| formula | symmetry | case | theory | energy above the Pourbaix hull at pH = 7 and E = 1.23 V [eV atom⁻¹] | dissolved plus gaseous atom fraction on an O- and H-free basis (pH = 7, E = 1.23 V) [%] | volume of O-bearing solid corrosion products normalized to the volume of material consumed (pH 7, 1.23 V) |
|---|---|---|---|---|---|---|
| Cs18Ti4O17 | P-1 | pH: 7 | a Pourbaix diagram (r²SCAN, with tabulated energies of ions and oxides) | 0.87 | 82 | 0.1 |
| LaYO2(CN2) | P21/m, monoclinic | pH: 7 | a Pourbaix diagram (r²SCAN+rVV10, with tabulated energies of ions and oxides) | 1.52 | 50 | 1.0 |
| Ga2Al4O9 | C2/c, monoclinic | pH: 7 | a Pourbaix diagram (r²SCAN, with tabulated energies of ions and oxides) | 0.03 | 0.00 | 1.8 |
| As3S4Cl | Pmn21, orthorhombic | pH: 7 | a Pourbaix diagram (r²SCAN, with tabulated energies of ions and oxides) | 4.90 | 100 | 0.0 |